GaIn2As2Sb (I-4m2)
functional: PET-OMAD-S (machine-learned potential)
G_VRH: 22.73 GPa
Hill-averaged Young's modulus: 59.13 GPa
elastic stiffness c11: 83.54 GPa
elastic stiffness c12: 23.80 GPa
elastic stiffness c13: 40.02 GPa
elastic stiffness c33: 70.59 GPa

3R-tungsten disulfide (R3m), +4.5% biaxial strain in the (0001) plane
functional: PET-OMat-S+D3(BJ) (machine-learned potential)
volume: 18.8 A^3/atom
measured: unstrained WS2 (R3m): volume 17.74 Å³/atom (diffraction)

ordered Cs0.5K1.5AuAs (Pm)
functional: GGA-PBEsol
remark: doubtful
static dielectric constant: 13.6

BaC2N2Se2 (C2/c)
functional: r²SCAN
remark: without LO-TO splitting
highest optical phonon frequency at Γ: 2089 1/cm

CuTlSe2 (I-42d)
functional: GGA-PBEsol
E_form: -0.21 eV per atom
measured: formation enthalpy -97.2 kJ/mol (298 K, EMF)

Ba2SeH2 (P-3m1), on the lattice of Sr2SeH2
functional: GGA-PBEsol
theoretical minimum direct band gap: 1.550 eV

BaAg2SiSTe3 (Cm)
functional: GGA-PBEsol
directionally averaged hole effective mass (harmonic mean): 0.507 m₀
G_VRH: 9.68 GPa
Hill-averaged Young's modulus: 26.67 GPa
isotropic Poisson ratio (VRH): 0.377
polycrystalline longitudinal elastic wave velocity v_l: 2.939 km s⁻¹

cubic trivanadium silicide, +1.6% uniaxial strain along [111]
functional: GGA-PBEsol
lowest zone-center optical phonon frequency (negative if imaginary): 132.6 1/cm

Bi2Se2Te (Immm)
functional: DFT-LDA
volume: 32.3 A^3/atom
measured: Bi2Se2Te (R-3m): volume 29.43 Å³/atom (diffraction)

CaVO2 (R-3m)
functional: CHGNet 0.3.0 (machine-learned potential)
remark: not the ground state
elastic stiffness c44: 57.63 GPa
isotropic Poisson ratio (VRH): 0.289
polycrystalline longitudinal elastic wave velocity v_l: 6.674 km s⁻¹
aggregate shear-wave velocity V_S: 3.634 km s⁻¹
elastic-constant Debye temperature T_D: 520.8 K

BeGeN2 (I-42d)
functional: GGA-PBEsol
elastic stiffness c13: 140.0 GPa
elastic stiffness c33: 343.6 GPa
elastic stiffness c44: 196.6 GPa
isotropic Poisson ratio (VRH): 0.210
polycrystalline longitudinal elastic wave velocity v_l: 8.951 km s⁻¹
aggregate shear-wave velocity V_S: 5.422 km s⁻¹

HfPd6Zn (P4/mmm), +0.75% biaxial strain in the (001) plane
functional: GGA-PBEsol
remark: without LO-TO splitting
highest optical phonon frequency at Γ: 215 1/cm